compound; space group; system; method; remark; result; experiment
Zr8Ru3Zn; P4/mmm; -; PBEsol; -; average volume per atom 18.8 Å3/atom; -
Li2GaMnSe4; P2/m; on the lattice of Li2ScMnSe4; r2SCAN; -; theoretical VBM–CBM gap 0.00 eV; -
Pb3ZrTiRuO9; Amm2; +2.4% biaxial strain in the (100) plane; HSE06; -; "average DOS within approximately ±0.4 eV of the Fermi level 0.053 states/eV per atom; near-E_F spin polarization -99.97 %; max. atomic spin moment m_s 1.244 μ_B; strain energy 9.424 meV per atom; direction-averaged in-plane stress σ_ip (positive for tension) 4.420 GPa"; -
Pb5SnS5Te; P3m1; -1% biaxial strain in the (0001) plane; OFR2; doubtful: the gap is so narrow that the bands may be crossed or inverted; theoretical minimum vertical band gap 0.705 eV; -
Mo15Sn2Se19; R-3c; -2% biaxial strain in the (0001) plane; GFN1-xTB (tight binding); -; average volume per atom 22.0 Å3/atom; -
TaIr3Ga2; P4/mmm; at 5 GPa; r²SCAN+SOC; -; average volume per atom 14.2 Å3/atom; -
C4H3N3; Pc; at 6 GPa; r²SCAN+D3(BJ); -; "length of lattice vector a 5.140 Å; b-axis length 3.258 Å; lattice parameter c 9.929 Å; calculated density 1.867 g cm⁻³; average distance from each atom to its closest neighbor 1.136 Å; minimum first-shell distance around C 1.073 Å"; C4H3N3 (Pc): a = 5.723, b = 3.696, c = 10.244 Å (158 K, on the paper's own axes)
Sr2PtAl; R3m; -; LDA; -; ΔE_f -0.65 eV atom⁻¹; -
Na2AgTlF6; R3; -; PBEsol; -; average volume per atom 15.1 Å3/atom; -
MnPt3Pd; Imm2; -; PBEsol; not the ground state; average volume per atom 14.6 Å3/atom; -
C8H4N2Se2; P2_1/c; on the lattice of C8H4N2S2; optPBE-vdW; doubtful; conduction-band effective mass 6.45 mₑ; -
MnFe2In3; Cmmm; -; PET-OMat-S (machine-learned potential); -; lowest zone-center optical phonon frequency (negative if imaginary) 90.73 cm-1; -